First-principles data

Sc2SeTe2(11-20) slab (space group P-6m2), 6.5 Å thick film | PBE | work function 4.13 eV
Ti2CuAl3(010) slab (space group Cm), 7.7 Å thick film | r2SCAN | work function 4.07 eV
GeSb2Te4, neutral Sb vacancy (site 1 of 2) in a sheet, 28-atom cell | LAK (remark: doubtful) | work function 5.02 eV
CdFeCl4 (space group C2/m), sheet, 1 layer | PBE | work function 5.26 eV
TaWC(11-20) slab (space group P3m1), 6.1 Å thick film | r2SCAN | work function 3.97 eV
Ta3V2C5 (space group Immm), (001) surface, 7.7 Å film | PBEsol | work function 4.21 eV
Hf3O8(010) slab (space group Cmmm), 11.2 Å thick film | PBEsol | work function 6.87 eV
Sr2CuO3 (distrontium cuprate) (space group Immm), (100) facet, 5.3 Å thick film | PBE | work function 3.40 eV
PtSn4 (space group Ccce), (110) surface, 8.5 Å film | PBEsol | work function 4.22 eV [lab value: PtSn4 (orthorhombic PtSn4, Ccce): work function = 4.7 eV (film, (010) face, photoemission secondary electron cut-off)]
C (carbon) (space group Fmmm), sheet, number of layers: 5 | LDA | work function 4.66 eV [lab value: C (P63/mmc): work function = 4.8 eV (film, 7 layers, Kelvin probe force microscopy in ultra-high vacuum)]
SiSSe, substitutional bismuth impurity at the selenium site in a sheet, sublattice concentration 1/12 | LDA (remark: doubtful) | work function 5.26 eV
face-centered cubic palladium(111) slab, 15.7 Å thick film | optB86b-vdW | work function 5.47 eV [lab value: work function = 5.67 eV ((111) face, from a review of measurements)]
TiPtSiGe(100) slab (space group Pmn21), 5.4 Å thick film | r2SCAN | work function 4.61 eV
ordered Mg0.5Zn0.5O, (001) film, ~11 Å thick, outermost Zn replaced by Hg | PBEsol | work function 3.60 eV
Ti2NbAl3 (space group P-3m1), (10-10) surface, 11.7 Å film | PBEsol | work function 4.13 eV
Co2NiSi6(101) slab (space group I4/mmm), 7.4 Å thick film | PBEsol | work function 4.86 eV